Simulation summary

formula & space group & functional & volume [Å³ per atom] & observed \\
\hline
AlGe2Se & #194 & r²SCAN+rVV10 & 23.8 & - \\
wurtzite GaAs & P63mc & r2SCAN & 22.8 & GaAs (F-43m): volume = 22.59 Å³/atom (diffraction) \\
Na3CuGa4Si8O24 & P2 & r2SCAN & 10.4 & - \\
Sc9V6C14 & #12 & r2SCAN & 11.4 & - \\
Pt8PTe7 & #160 & r2SCAN & 23.4 & - \\
Mn4N3 & #65 & r2SCAN & 10.1 & - \\
AcVO3 & #15 & HSE06 & 12.5 & - \\
BaSr2Mg2Cu2P4 & P-3m1 & HSE06 & 22.6 & - \\
AcNbO4 & #62 & HSE06 & 14.7 & - \\
PrPdSb & #194 & r2SCAN & 24.9 & - \\
Pd11Ag24Sb & #8 & r2SCAN & 16.6 & - \\
In3RhO6 & #206 & r2SCAN & 12.5 & - \\
double perovskite Ba2ZnMoO6 & - & r2SCAN & 13.3 & - \\
Ta4CN3 & #194 & r2SCAN & 10.9 & - \\
AlW6N9 & #193 & r2SCAN & 10.5 & - \\
Ta2WCu & #129 & r2SCAN & 15.9 & - \\
Na3As & #194 & r²SCAN+rVV10 & 24.4 & volume = 25.17 Å³/atom (diffraction) \\
Ba7AgAl17Se32 & #1 & r2SCAN & 29.1 & - \\
CsZnAmSe2S & #63 & r2SCAN & 30.1 & - \\
LiCu4O8 & #12 & r2SCAN & 10.5 & - \\
CaCoAs2O7 & #14 & r²SCAN+U & 13.1 & - \\
HgCd3Ta4O14 & C2/m & HSE06 & 12.8 & - \\
ScMg2Ni & Cmcm & r2SCAN & 19.5 & - \\
Pb3HfO8 & #3 & r²SCAN+rVV10 & 13.1 & - \\
neodymium iron garnet (Nd3Fe5O12) & - & r²SCAN+U & 12.6 & volume = 12.54 Å³/atom (298 K, diffraction) \\
Ti6ReOs4Bi & #123 & r2SCAN & 16.1 & - \\
Zn3WN4 & #215 & HSE06 & 12.2 & - \\
FeCoAs & #216 & r2SCAN & 13.8 & - \\
CuC12As4N12F31 & #1 & HSE06+D3 & 13.6 & - \\
Ni8PtBe3Si4 & Pm-3m & r2SCAN & 10.4 & - \\
NaBaBi(BO3)2 & #2 & r²SCAN+rVV10 & 13.6 & - \\
perovskite CdVO3 & - & r²SCAN+U & 10.7 & - \\